DFT results

We ran r2SCAN on hexagonal NbV<sub>2</sub>HfN<sub>4</sub> (#187) and found that its V/N is 9.8 A^3/atom.
When A15 IrV<sub>3</sub> is calculated with r2SCAN, the heat of formation is -0.57 eV/atom.
When orthorhombic cadmium sulfide (#36) is calculated with PBEsol, the VRH shear modulus G is 17.26 GPa, the VRH Young's modulus is 47.36 GPa, the maximum phonon frequency at Γ (simulation cell) is 296.6 cm⁻¹, the polycrystalline Poisson's ratio ν (Hill average) is 0.372, the polycrystalline longitudinal sound velocity is 4.184 km/s and the transverse elastic wave velocity in the polycrystal is 1.890 km/s. In experiments on CdS (P63mc), the Young's modulus is 41 GPa (polycrystal, 298 K), the Poisson's ratio is 0.364 (isotropic average of measured elastic constants) and the longitudinal speed of sound is 4.25 km/s (single crystal, low temperature, resonant Brillouin scattering). In experiments on CdS (hexagonal, P63mc), the shear modulus is 15 GPa (polycrystal, 293 K). In experiments on CdS (hexagonal, class 6mm, P63mc), the transverse speed of sound is 1800 m/s (piezoelectrically stiffened shear mode v4D).
When rock-salt scandium monosulfide ((111)-plane biaxial strain: +3%, cell clamped out of plane) is calculated with PBE, the resistivity–mean free path product in the basal plane is 9.030 10⁻¹⁶ Ω m² and the ρλ along the c-axis is 8.991 10⁻¹⁶ Ω m².
We ran PBE on rhombohedral strontium subnitride (#166) and found that its density of electronic states g(E) within roughly 0.2 eV on either side of the Fermi level is 0.332 states/eV per atom, its average Fermi velocity is 4.561 10⁵ m/s, its VRH shear modulus G is 10.55 GPa, its VRH Young's modulus is 27.86 GPa, its stiffness matrix element C11 is 71.24 GPa and its stiffness matrix element C12 is 22.17 GPa.
When rock-salt barium sulfide (#225) is calculated with PBEsol, the static dielectric constant κ is 14.5. In the lab, it shows a static permittivity of 11.3.
When hexagonal CuAl (#194) is calculated with PET-MAD-S 1.6 (machine-learned potential), the stiffness matrix element C44 is 53.06 GPa, the polycrystalline Poisson's ratio ν (Hill average) is 0.285, the polycrystalline longitudinal sound velocity is 5.610 km/s, the transverse elastic wave velocity in the polycrystal is 3.074 km/s and the elastic Debye temperature θ<sub>D</sub> is 430.7 K.
When delafossite copper gallium oxide (under uniaxial strain of +3.6% in the [0001] direction) is calculated with PET-OMat-S+D3(BJ) (machine-learned potential), the lattice thermal conductivity (κ<sub>xx</sub> + κ<sub>yy</sub> + κ<sub>zz</sub>)/3 at 300 K is 21.18 W m-1 K-1, the lattice thermal conductivity perpendicular to the c axis at 300 K is 16.34 W m-1 K-1, the c-axis phonon thermal conductivity κ<sub>ph</sub> at T = 300 K is 30.87 W m-1 K-1 and the Tr(κ<sub>L</sub>)/3 at 300 K with zero isotopic mass variance is 21.52 W m-1 K-1.
We ran r2SCAN on tetragonal Ga<sub>3</sub>RhLa (#107) (remark: without LO-TO splitting) and found that its maximum zone-center phonon frequency (no LO-TO splitting) is 229 cm⁻¹.
We ran PBEsol on rutile tin dioxide (#136) (+1.5% equibiaxial strain in (001)) (remark: without LO-TO splitting) and found that its maximum zone-center phonon frequency (no LO-TO splitting) is 709 cm⁻¹. Measurements on unstrained SnO2 (rutile, P42/mnm) find a highest zone-centre phonon of 776 cm⁻¹ (B2g Raman).
We ran AM05 on hexagonal AlP<sub>2</sub> (#191) and found that its resistivity–mean free path product in the basal plane is 4.558 10⁻¹⁶ Ω m² and its ρλ along the c-axis is 6.183 10⁻¹⁶ Ω m².
When trigonal Zn<sub>2</sub>CdSe<sub>2</sub>Te (#156) is calculated with PBE0, the computed E<sub>gap</sub> is 2.24 eV.
When CdZnSe2 (P-4m2) is calculated with PBE, the heat of formation is -0.66 eV/atom.
When hexagonal Nb<sub>2</sub>VCN<sub>2</sub> (#187) is calculated with PBEsol (remark: without LO-TO splitting), the maximum zone-center phonon frequency (no LO-TO splitting) is 695 cm⁻¹.
When wurtzite silicon carbide (-2.25% equibiaxial strain in (10-10)) is calculated with PBEsol (remark: without LO-TO splitting), the maximum zone-center phonon frequency (no LO-TO splitting) is 873 cm⁻¹. In the lab, unstrained SiC (3-layer polytype, F-43m) shows a highest zone-centre phonon of 795 cm⁻¹ (Raman).
When hexagonal Al<sub>2</sub>Mo (#191) is calculated with PBE, the density of electronic states g(E) within roughly 0.2 eV on either side of the Fermi level is 0.558 states/eV per atom and the average Fermi velocity is 3.892 10⁵ m/s.